Within vdW-DF-cx, Ba2OCl2 (Ibam) is found to have an average volume per atom of 28 Å³ per atom.

Within MACE-MPA-0 (machine-learned potential), MgZnGaAl3O8 (R3m) is found to have an average volume per atom of 10 Å³ per atom.

Within PET-MAD-S 1.6 (machine-learned potential), Tl3ClBr2 (P-6m2) (-2.4% biaxial strain in the (0001) plane) is found to have an average volume per atom of 35 Å³ per atom.

Within PET-MAD-S 1.6 (machine-learned potential), MgTe3 (P-421m) ((001)-plane biaxial strain: -2%) is found to have an average volume per atom of 34 Å³ per atom.

NbTaSi2 (Cmmm) was studied in PET-MAD-S 1.6 (machine-learned potential), where its average volume per atom equals 16 Å³ per atom.

Within SevenNet-0 (machine-learned potential), BaSrIn2O5 (Cc) (+0.5% [100] uniaxial strain) is found to have an average volume per atom of 17 Å³ per atom.

Within revPBE, delafossite CuInO2 (R-3m) is found to have an average volume per atom of 15 Å³ per atom. When it is measured, the volume is 13.60 Å³/atom (diffraction).

HfNbSi2C4 (P3m1) was studied in optB88-vdW, where its average volume per atom equals 13 Å³ per atom.

Within PET-OMat-S+D3(BJ) (machine-learned potential), stannite Cu2ZnSnSe4 ((001)-plane biaxial strain: +2.4%) is found to have an average volume per atom of 23 Å³ per atom. In experiments on unstrained Cu2ZnSnSe4 (I-42m), the volume is 22.93 Å³/atom (diffraction).

Within DFT (PBEsol), pyrite-type RuS2 (Pa-3) is found to have an average volume per atom of 14 Å³ per atom. Measurements on it find a volume of 14.72 Å³/atom (diffraction).

CaCl2-type CaBr2 (Pnnm) (+0.5% uniaxial strain along [010]) was studied in DFT (PBE), where its average volume per atom equals 34 Å³ per atom. In experiments on unstrained CaBr2 (Pnnm), the volume is 32.74 Å³/atom (diffraction).

Within PET-OMAD-S+D3(BJ) (machine-learned potential), SnGeSb4Te8 (Cm) is found to have an average volume per atom of 29 Å³ per atom.

Within r2SCAN meta-GGA, TiIr2NbO8 (Cmmm) (pressure: 12 GPa) is found to have an average volume per atom of 11 Å³ per atom.

beta-Li3PO4 (Pmn21) (+0.8% [001] uniaxial strain) was studied in MACE-MPA-0 (machine-learned potential), where its average volume per atom equals 10 Å³ per atom. In the lab, unstrained Li3PO4 (Pmn21) shows a volume of 9.72 Å³/atom (diffraction).

Fe3Al (Fm-3m) (at 12 GPa) was studied in MEAM (force field), where its average volume per atom equals 11 Å³ per atom.

Within LAK, Sc2GaN3 (P-3m1) is found to have an average volume per atom of 11 Å³ per atom.